First-principles data

Pt3TeS2Se3 in No. 8 | rVV10 | bulk modulus K 50 GPa
BaCaBiTaO6 in R3 | MACE-MPA-0+D3(BJ) (machine-learned potential) | bulk modulus K 116 GPa
Ga4BaGe3 in No. 123 | PET-OMat-S (machine-learned potential) | bulk modulus K 45 GPa
ZnPb3SeTe3 in No. 8 | r2SCAN meta-GGA | bulk modulus K 24 GPa
ZnP2 in Pna21 | SevenNet-0 (machine-learned potential) | bulk modulus K 47 GPa [experimental value: ZnP2 (P43212): bulk modulus = 62.91 GPa (listed as experimental)]
LuAl2LaO6 in No. 156 | MACE-MPA-0 (machine-learned potential) (remark: doubtful: the cell is unstable against strain in DFT) | bulk modulus K 77 GPa
AlNiCuHf in No. 186 | MACE-MPA-0 (machine-learned potential) | bulk modulus K 143 GPa
W3Nb in No. 71 | DFT-LDA | bulk modulus K 298 GPa